{"formula": "Ta₆Nb₂Au", "sg": "C2/m, #12", "xc": "r²SCAN", "mean atomic volume [A^3/atom]": 18}
{"formula": "Ti₂Mn₃Al", "sg": "P6₃/mmc, #194", "xc": "r²SCAN", "mean atomic volume [A^3/atom]": 15}
{"formula": "LaPd₂ZnAl", "sg": "P4/nmm, #129", "xc": "r²SCAN", "mean atomic volume [A^3/atom]": 20}
{"formula": "CuMn₃Cr₂(PO₄)₆", "sg": "P1, #1", "xc": "r²SCAN+U", "mean atomic volume [A^3/atom]": 12}
{"formula": "Hf₄PdGa₃", "sg": "Pmm2, #25", "xc": "r²SCAN", "mean atomic volume [A^3/atom]": 19}
{"formula": "KSmMgCl₆", "sg": "P3̄1c, #163", "xc": "r²SCAN+rVV10", "mean atomic volume [A^3/atom]": 29}
{"formula": "Ba3NiZn3", "sg": "C2/m", "xc": "r²SCAN", "mean atomic volume [A^3/atom]": 30}
{"formula": "PdPt₅Sb₂", "sg": "Pbam, #55", "xc": "r²SCAN", "mean atomic volume [A^3/atom]": 17}
{"formula": "Mn₂ZrSe₄", "sg": "P4₁22, #91", "xc": "r²SCAN", "mean atomic volume [A^3/atom]": 24}
{"formula": "Ca₂BiSb₂", "sg": "Immm, #71", "xc": "r²SCAN+rVV10", "mean atomic volume [A^3/atom]": 30}
{"formula": "Cu₄AuGa", "sg": "Pmmn, #59", "xc": "r²SCAN", "mean atomic volume [A^3/atom]": 13}
{"formula": "V₂Fe₃Ru₃", "sg": "R3m, #160", "xc": "r²SCAN", "mean atomic volume [A^3/atom]": 13}
{"formula": "Ti6CoSb2", "sg": "P-62m", "xc": "r²SCAN", "mean atomic volume [A^3/atom]": 17}
{"formula": "Na₂Pt₃Ga", "sg": "R3̄m, #166", "xc": "r²SCAN", "mean atomic volume [A^3/atom]": 17}
{"formula": "BaZnAs2O7", "sg": "P21/c", "xc": "r²SCAN", "mean atomic volume [A^3/atom]": 15, "experimental value": "volume 14.57 Å³/atom (293 K, diffraction)"}
{"formula": "CoCrGeO6", "sg": "P42nm", "xc": "r²SCAN+U", "mean atomic volume [A^3/atom]": 9}
{"formula": "TlCuInF₆", "sg": "Imma, #74", "xc": "r²SCAN", "mean atomic volume [A^3/atom]": 17}
{"formula": "Sc₃MgNi", "sg": "P2₁/m, #11", "xc": "r²SCAN", "mean atomic volume [A^3/atom]": 22}
{"formula": "TlZnInSe₃", "sg": "P2₁/m, #11", "xc": "r²SCAN+rVV10", "mean atomic volume [A^3/atom]": 26}
{"formula": "Ba₂Pt₆AlSi", "sg": "R3̄m, #166", "xc": "r²SCAN", "mean atomic volume [A^3/atom]": 21}
{"formula": "NaSbTeS", "sg": "R3m", "xc": "r²SCAN+rVV10", "mean atomic volume [A^3/atom]": 27}
{"formula": "Ca₈Rh₂Pt", "sg": "Cm, #8", "xc": "r²SCAN", "mean atomic volume [A^3/atom]": 29}
{"formula": "YAgPd₆O₈", "sg": "Pm3̄, #200", "xc": "r²SCAN", "mean atomic volume [A^3/atom]": 12}
{"formula": "MnGe₁₃Si₁₇P", "sg": "Pm, #6", "xc": "r²SCAN", "mean atomic volume [A^3/atom]": 21}
{"formula": "Ni₂MoGa", "sg": "P4/mmm, #123", "xc": "r²SCAN", "mean atomic volume [A^3/atom]": 12}
{"formula": "ordered La₂Mg₀.₅Zn₀.₅", "sg": "P4/mmm, #123", "xc": "r²SCAN", "mean atomic volume [A^3/atom]": 32}
{"formula": "Mg₃Pd₂Au₃", "sg": "Pmmm, #47", "xc": "r²SCAN", "mean atomic volume [A^3/atom]": 16}
{"formula": "CoSn₂V₃(PO₄)₆", "sg": "P1, #1", "xc": "r²SCAN+U", "mean atomic volume [A^3/atom]": 13}
{"formula": "SrMgPdSn₂", "sg": "I4̄m2, #119", "xc": "r²SCAN", "mean atomic volume [A^3/atom]": 25}
{"formula": "Li₄PdNp₃S₈", "sg": "C2/m, #12", "xc": "r²SCAN", "mean atomic volume [A^3/atom]": 21}
{"formula": "Rb4Ce3HfSe8", "sg": "R-3m", "xc": "r²SCAN+rVV10", "mean atomic volume [A^3/atom]": 31}
{"formula": "Y5GaSe4", "sg": "I4/m", "xc": "r²SCAN", "mean atomic volume [A^3/atom]": 24}